crystal; symmetry; case; method; remark; result; experiment
C1 Ga1 Ta2; R-3m; -; r2SCAN meta-GGA; -; "phonon-limited in-plane resistivity ρ_ab at room temperature 30.53 micro-ohm cm; e-ph resistivity at room temperature (I ∥ c) 35.70 micro-ohm cm; electron-phonon coupling parameter 0.851; conduction-electron mean free path at room temperature 3.853 nm"; -
O7 Sc2 Si1 Sn1; Cm; -; DFT (PBEsol); -; compression modulus 123 GPa; -
ordered In0.5Al0.5P; R3m; biaxially strained by +1% in the (11-20) plane; DFT-LDA; -; volume per atom 23 A^3/atom; -
CrCu5; Cmmm; on the lattice of CrRh5; DFT (PBEsol); -; "D(E) averaged from about 0.2 eV below to about 0.2 eV above E_F 0.507 states/eV per atom; near-E_F spin polarization 1.45 %; maximum local spin moment 3.389 μB"; -
GaAl3N4; Amm2; +2% uniaxial strain along [100]; r2SCAN-L; -; "energy relative to the unstrained structure 4.072 meV per atom; uniaxial stress (tension positive) 6.077 GPa"; -
ordered In0.5Al0.5Te; Cm; -; HISS; -; calculated electronic band gap 0.9 eV; -
SeO2; P212121; -; PET-MAD-S 1.6 (machine-learned potential); -; volume per atom 15 A^3/atom; SeO2 (P42/mbc): volume 14.58 Å³/atom (139 K, diffraction)
RbSnAs; P3m1; -; PBEsol on HSE06 bands+SOC; -; "one-third of the trace of the electron mobility tensor at room temperature 1411 cm²/(V s); basal-plane electron mobility at room temperature 1541 cm²/(V s); electron mobility along the c axis at room temperature 1153 cm²/(V s); hole mobility at room temperature averaged over x, y and z 141.8 cm²/(V s); μ_h,ab (300 K) 71.67 cm²/(V s); hole mobility along the c axis at room temperature 282.1 cm²/(V s)"; -
Li4CuNBrCl; Imm2; -0.5% biaxial strain in the (010) plane; WC; -; "energy relative to the unstrained structure 0.291 meV per atom; mean in-plane normal stress in the tension-positive convention -0.575 GPa"; -
Al1 Rh2 Ta1; P4/mmm; -; DFT-LDA; -; "second-order elastic constant C13 182.3 GPa; second-order elastic constant C33 373.3 GPa; second-order elastic constant C44 139.6 GPa; VRH Poisson's ratio 0.292; longitudinal sound speed in the polycrystalline material 5.762 km s⁻¹; shear sound speed (polycrystalline) 3.125 km s⁻¹"; -
Cs2 H4 Pd1; P42/mnm; -; DFT (PBEsol); -; calculated min. direct gap 3.002 eV; -
Co1 O1 Te1; P4/nmm; -; LDA+U; -; "D(E) averaged from about 0.4 eV below to about 0.4 eV above E_F 0.267 states/eV per atom; near-E_F spin polarization 3.65 %; maximum local spin moment 2.564 μB"; -
Ca2 O4 Sn1; Pbam; biaxially strained by +3% in the (001) plane; HSE06 hybrid DFT; -; "cell parameter a 5.909 Å; lattice parameter b 10.03 Å; lattice constant c 3.214 Å; density ρ 4.582 g cm⁻³; average distance from each atom to its closest neighbor 2.171 Å; minimum first-shell coordination distance d_min of Ca 2.377 Å"; Ca2 O4 Sn1 (orthorhombic Pb2PtO4-type, Pbam): a = 5.75, b = 9.699, c = 3.266 Å (powder XRD, on the paper's own axes)
Ta2CSb; P63/mmc; -; HSE06 hybrid DFT; -; volume per atom 16 A^3/atom; -
GeO2; I4/m; -; DFT-LDA; doubtful: it includes the strain energy of another functional's geometry; ΔH_f -2.0 eV atom⁻¹; GeO2 (phase not stated): formation enthalpy -580 kJ/mol (298 K)
S5 Te1 Zn6; P3m1; -; PET-OMat-S (machine-learned potential); -; "second-order elastic constant C44 25.45 GPa; VRH Poisson's ratio 0.287; longitudinal sound speed in the polycrystalline material 4.748 km s⁻¹; shear sound speed (polycrystalline) 2.596 km s⁻¹; θ_D^el 309.3 K"; -